{"formula": "MgCa₅O₆", "sg": "C2/m", "xc": "DFT (r2SCAN)", "V/N [Å^3/atom]": 13.0}
{"formula": "ZnNi₂Ce₂", "sg": "Immm", "xc": "DFT (r2SCAN)", "V/N [Å^3/atom]": 18.7}
{"formula": "Sr2GaSe4", "sg": "P21/c", "xc": "r2SCAN+rVV10", "net magnetization [μB per atom]": 0.00}
{"formula": "NbHfGe", "sg": "Pnma", "xc": "DFT (r2SCAN)", "ρ_calc [g/cm^3]": 10.46, "E_compound − E_competing phases [meV atom⁻¹]": -48, "E_coh [eV per atom]": 6.25, "DOS at the Fermi level [per eV per atom]": 0.46}
{"formula": "AlB2", "sg": "P6/mmm", "xc": "r2SCAN+rVV10", "shear modulus μ [GPa]": 128, "elastic modulus [GPa]": 315, "lab value": "Young's modulus = 500 GPa (single crystal, platelets, tensile, in platelet plane)"}
{"formula": "Ca2Hf7O16", "sg": "R-3", "case": "interstitial F", "xc": "DFT (r2SCAN)", "relaxation volume Ω_rel of an interstitial fluorine atom [Å^3]": 4.0, "total magnetic moment of the cell with one extra F atom relative to the pristine cell [μB]": 1}
{"formula": "Pd₃Mn₂", "sg": "C2/m", "xc": "DFT (r2SCAN)", "theoretical energy gap [eV]": 0.00}
{"formula": "Ta₂As₄O₁₅(111) surface", "sg": "P2₁", "xc": "DFT (r2SCAN)", "remark": "may be polar", "E_surf [J/m^2]": 0.73}
{"formula": "IrRb₄O₄", "sg": "C2/m", "xc": "DFT (r2SCAN)", "net magnetization [μB per atom]": 0.00}
{"formula": "Ba2DyBiO6", "sg": "Fm-3m", "xc": "DFT (r2SCAN)", "remark": "4f moments left out", "net magnetization [μB per atom]": 0.00}
{"formula": "Na2HgSiTe4", "sg": "C2", "case": "no spin", "xc": "r2SCAN+rVV10", "V/N [Å^3/atom]": 32.1}
{"formula": "NiRb₂O₂(110) surface", "sg": "I4/mmm", "xc": "DFT (r2SCAN)", "remark": "on (110), C next to Ni, H to O", "final-state energy for CH₄ dissociation onto adjacent sites (r2SCAN) [eV]": 0.64}
{"formula": "CuHf₂Si₄(150) surface", "sg": "Cmcm", "xc": "DFT (r2SCAN)", "work function [eV]": 4.61}
{"formula": "CoYO₃(100) surface", "sg": "Pnma", "case": "ISPIN = 1", "xc": "r2SCAN+rVV10", "E_surf [J/m^2]": 2.05}
{"formula": "Mg2HgTe3", "sg": "Cc", "case": "neutral Mg vacancy", "xc": "r2SCAN+rVV10", "ΔM_tot per vacancy [μB]": 0.00}
{"formula": "RhAgS₂", "sg": "P2₁/m", "xc": "r2SCAN+D4", "compression modulus [GPa]": 102}
{"formula": "FeTaB", "sg": "P6̄2m", "xc": "DFT (r2SCAN)", "largest atomic magnetic moment [μB]": 1.64, "magnetization [T]": 0.12, "abs(P(EF)) [%]": 28, "energy of the lowest non-ferromagnetic order relative to the ferromagnetic state [meV per magnetic atom]": -107}
{"formula": "Y7FeAl24O48", "sg": "C2", "xc": "hybrid DFT (HSE06)", "theoretical energy gap [eV]": 3.31}
{"formula": "LiNbO3-type ZnSnO3", "sg": "R3c", "xc": "r2SCAN+rVV10", "flatness of the equilibrium crystal habit": 1.037}
{"formula": "Zn₈Mg₇SrSi₁₆As₃₂", "sg": "I4̄", "xc": "r2SCANh", "net magnetization [μB per atom]": 0.00}
{"formula": "hR6-CaSi₂(011̄5) surface", "xc": "r2SCAN+rVV10", "E_surf [J/m^2]": 1.14}
{"formula": "tetragonal CdP₂", "xc": "r2SCAN+rVV10", "V/N [Å^3/atom]": 23.1, "lab value": "volume = 23.04 Å³/atom (diffraction)"}
{"formula": "ordered Mg₀.₅Hg₀.₅Te", "sg": "R3m", "xc": "DD-RSH-CAM with spin-orbit coupling", "theoretical energy gap [eV]": 1.10}
{"formula": "Pa₃Ba₅Te₁₂", "sg": "P6̄2m", "xc": "DFT (r2SCAN)", "V/N [Å^3/atom]": 40.1}